{"compound": "PbSi11", "space_group": "Cm, No. 8", "method": "GFN1-xTB (tight binding)", "volume [Å³ per atom]": 23.3}
{"compound": "PbBrI", "space_group": "F-43m, No. 216", "system": "under 4 GPa", "method": "optB88-vdW", "volume [Å³ per atom]": 35.1}
{"compound": "zirconium(IV) silicate (ZrSiO4)", "space_group": "Pmc21, No. 26", "observed": "ZrSiO4 (I41/amd): volume = 10.91 Å³/atom (diffraction)", "method": "PBEsol", "volume [Å³ per atom]": 15.0}
{"compound": "PbPd3Te4", "space_group": "Pmmm, No. 47", "method": "MACE-MPA-0 (machine-learned potential)", "remark": "doubtful: it relaxed to a cell whose proportions differ from the given one's by over 8%", "volume [Å³ per atom]": 30.3}
{"compound": "AlB2-type tantalum diboride", "space_group": "P6/mmm, No. 191", "observed": "volume = 8.93 Å³/atom (diffraction)", "method": "r²SCAN", "volume [Å³ per atom]": 9.1}
{"compound": "BaPbZr2O6", "space_group": "I4mm, No. 107", "method": "PBEsol", "volume [Å³ per atom]": 14.6}
{"compound": "ZrMo3C2N2", "space_group": "P-3m1, No. 164", "method": "PET-OMAD-S (machine-learned potential)", "volume [Å³ per atom]": 10.7}
{"compound": "InCuO", "space_group": "Cmme, No. 67", "system": "under 15 GPa", "method": "PET-OMat-S (machine-learned potential)", "volume [Å³ per atom]": 13.4}
{"compound": "RbBiF4", "space_group": "R-3m", "method": "PBEsol", "volume [Å³ per atom]": 18.1}
{"compound": "α-plumbous fluoride", "system": "biaxially strained by +2.4% in the (001) plane", "observed": "unstrained PbF2 (Pnma): volume = 15.91 Å³/atom (diffraction)", "method": "PET-OMAD-S (machine-learned potential)", "volume [Å³ per atom]": 16.2}
{"compound": "zinc orthosilicate phase II", "system": "biaxially strained by -1% in the (001) plane", "observed": "unstrained Zn2SiO4 (R-3): volume = 12.42 Å³/atom (diffraction)", "method": "PBE", "volume [Å³ per atom]": 11.7}
{"compound": "Mn2NiAuPb2", "space_group": "R3m, No. 160", "method": "PBE", "volume [Å³ per atom]": 20.8}
{"compound": "Ti4CN3", "space_group": "Pm-3m, No. 221", "method": "PET-OMat-S (machine-learned potential)", "volume [Å³ per atom]": 9.7}
{"compound": "W3ZrGeSi7", "space_group": "I4mm, No. 107", "method": "PET-OMAD-S (machine-learned potential)", "volume [Å³ per atom]": 14.2}
{"compound": "ordered YIn0.5Ga0.5O3", "space_group": "R3, No. 146", "system": "under 4 GPa", "method": "LAK", "volume [Å³ per atom]": 12.9}
{"compound": "RuNiGeSi", "space_group": "Pm, No. 6", "method": "PBEsol", "volume [Å³ per atom]": 13.3}
{"compound": "SrSnN2", "space_group": "P4/nmm, No. 129", "method": "AM05", "volume [Å³ per atom]": 16.9}
{"compound": "SnO2", "space_group": "Fd-3m", "observed": "SnO2 (P42/mnm): volume = 11.92 Å³/atom (diffraction)", "method": "WC", "volume [Å³ per atom]": 29.1}
{"compound": "InGaN2", "space_group": "Cm", "system": "-0.5% uniaxial strain along [001]", "method": "GFN1-xTB (tight binding)", "volume [Å³ per atom]": 14.9}
{"compound": "tetragonal bismuth(III) oxyiodide", "observed": "volume = 24.34 Å³/atom (295 K, diffraction)", "method": "RPBE+D3", "volume [Å³ per atom]": 25.6}
{"compound": "NbV", "space_group": "Cmmm, No. 65", "system": "biaxially strained by +2.4% in the (010) plane", "method": "PBEsol", "volume [Å³ per atom]": 15.6}
{"compound": "HgZn3Se2Te2", "space_group": "Pmm2", "method": "r²SCAN", "volume [Å³ per atom]": 27.2}
{"compound": "ordered Mg0.5Zn0.5O", "space_group": "Pmmn, No. 59", "system": "biaxially strained by -2% in the (010) plane", "method": "PET-OMat-S (machine-learned potential)", "volume [Å³ per atom]": 9.7}
{"compound": "ordered Cd0.5Hg0.5S", "space_group": "R3m, No. 160", "method": "revPBE+D3", "volume [Å³ per atom]": 25.5}
{"compound": "BiInH6", "space_group": "I4/mmm, No. 139", "method": "MACE-MPA-0 (machine-learned potential)", "volume [Å³ per atom]": 16.4}
{"compound": "VSn2S3Se3", "space_group": "P3m1, No. 156", "system": "biaxially strained by -2% in the (0001) plane", "method": "PBE+D3(BJ)", "volume [Å³ per atom]": 21.5}
{"compound": "chalcopyrite BeGeP2", "system": "+3% axial strain in the [001] direction", "method": "PET-OMat-S (machine-learned potential)", "volume [Å³ per atom]": 18.0}
{"compound": "Ti2Pd3", "space_group": "Cmcm, No. 63", "observed": "volume = 15.33 Å³/atom (diffraction)", "method": "PET-OMAD-S (machine-learned potential)", "volume [Å³ per atom]": 15.0}
{"compound": "Hf3Ni2Si3", "space_group": "Cmcm, No. 63", "observed": "volume = 15.35 Å³/atom (diffraction)", "method": "PBE", "volume [Å³ per atom]": 15.3}
{"compound": "Cu3In2AlO6", "space_group": "P-3m1, No. 164", "method": "SevenNet-l3i5 (machine-learned potential)", "volume [Å³ per atom]": 12.8}
{"compound": "TiTaO4", "space_group": "Cmmm", "system": "at 15 GPa", "method": "PBEsol", "volume [Å³ per atom]": 10.5}
{"compound": "Sr2HfRuO6", "space_group": "P4/mbm, No. 127", "system": "biaxially strained by +1% in the (001) plane", "method": "PET-MAD-S 1.6 (machine-learned potential)", "volume [Å³ per atom]": 13.0}